First-principles data

hexagonal LaCuSi [P6₃/mmc], -4.5% strain along [112̄0], no Poisson relaxation
functional: r²SCAN
remark: without LO-TO splitting
top zone-centre optical mode: 323 cm^-1

Ca4Au2AsP [P2/m]
functional: PET-MAD-S 1.6+D3(BJ) (machine-learned potential)
remark: without LO-TO splitting
top zone-centre optical mode: 269 cm^-1

B1 TaC, +3% strain along [111], no Poisson relaxation
functional: LDA
remark: without LO-TO splitting
top zone-centre optical mode: 541 cm^-1

rhombohedral Cu₂Ge₃S₂Se₃ [R3m], under an applied pressure of 0.5 GPa
functional: r²SCAN
remark: without LO-TO splitting
top zone-centre optical mode: 244 cm^-1

SiSe2 [C2221]
functional: r²SCAN
remark: without LO-TO splitting
top zone-centre optical mode: 459 cm^-1
experiment: SiSe2 (bulk chain structure of edge-sharing tetrahedra, Ibam): highest zone-centre phonon = 515 cm⁻¹ (Raman)

orthorhombic Ga₂BiSbO₈ [Cmmm]
functional: BEEF-vdW
remark: without LO-TO splitting
top zone-centre optical mode: 701 cm^-1

tetragonal ordered Mg₀.₂Hg₀.₈Se₀.₈Te₀.₂ [I4̄m2], biaxially strained by +3.6% in the (001) plane, cell otherwise fixed
functional: GGA-PBEsol
remark: without LO-TO splitting
top zone-centre optical mode: 244 cm^-1

rhombohedral Hf₂AlC [R3m], lattice fixed to that of Hf₂GaC
functional: r²SCAN
remark: without LO-TO splitting
top zone-centre optical mode: 606 cm^-1

tetragonal Pb₄Zr₃O₁₀ [I4/mmm]
functional: GGA-PBEsol
remark: without LO-TO splitting
top zone-centre optical mode: 730 cm^-1

tetragonal NaLiAg₂HfS₄ [P4̄2m], (001) in-plane biaxial strain of +2%
functional: r²SCAN
remark: without LO-TO splitting
top zone-centre optical mode: 445 cm^-1

rock-salt MgSe [Fm3̄m], +3.6% [110]/[001] shear strain
functional: HSE
remark: without LO-TO splitting
top zone-centre optical mode: 182 cm^-1

trigonal TiCr₂SiC₄ [P3m1]
functional: HSE
remark: doubtful; without LO-TO splitting
top zone-centre optical mode: 788 cm^-1

rhombohedral ScAuO₂ [R3̄m]
functional: GGA-PBEsol
remark: without LO-TO splitting
top zone-centre optical mode: 664 cm^-1

LuNbO4 [C2/m]
functional: GGA-PBEsol
remark: without LO-TO splitting
top zone-centre optical mode: 847 cm^-1

Mg3Zn2Cu [Cmmm], on the lattice of Mg3Au2Cu
functional: HSE
remark: without LO-TO splitting
top zone-centre optical mode: 266 cm^-1

Sc2AlP [Cmcm]
functional: GGA-PBEsol
remark: without LO-TO splitting
top zone-centre optical mode: 418 cm^-1